PET-OMat-S (machine-learned potential) gives TiRu [Imma] a formation energy per atom of -0.5 eV per atom. In the lab, TiRu (Pm-3m) shows a formation enthalpy of -154 kJ/mol (by calorimetry).
LDA predicts that Al2Te2ClBr [Cm] (remark: doubtful: it includes the strain energy of another functional's geometry) has a formation energy per atom of -0.9 eV per atom.